AuNa2P (Cmcm), -0.5% [001] uniaxial strain / HSE06@PBE / calculated min. direct gap 0.814 eV
HgNiSi4 (P4/mmm), at a pressure of 6 GPa / revPBE / atomic volume 16.2 Å³/atom
Ag2CO3 (C2/m), at 7.5 GPa / r2SCAN / maximum first-shell O–neighbour separation r_max 1.289 angstrom / (V − V0)/V0 -10.36 %
Li3N-type trisodium nitride, applied [0001]–[1-100] shear of +1.12% / SevenNet-0 (machine-learned potential) / strain-induced change in total energy 0.120 meV/atom / shear stress τ 0.164 GPa
BaMnO3 (barium manganese trioxide) (P63cm) / PBE / maximum atom-resolved spin moment 2.658 μ_B; vs experiment: ordered moment = 1.31 μB (for Mn, at 1.7 K, by neutron diffraction, on a powder)
SnTiCa2O6 (P4/mmm) / MACE-MPA-0 (machine-learned potential) (remark: without LO-TO splitting) / maximum zone-center phonon frequency (no LO-TO splitting) 792 cm-1
Na2Ga2Se3Te (P3m1) / LDA / atomic volume 24.0 Å³/atom
ordered In0.75Ga0.25Se0.75S0.25 (P3m1) / LDA (remark: doubtful: the gap is so narrow that the bands may be inverted) / directionally averaged hole effective mass (harmonic mean) 0.096 m₀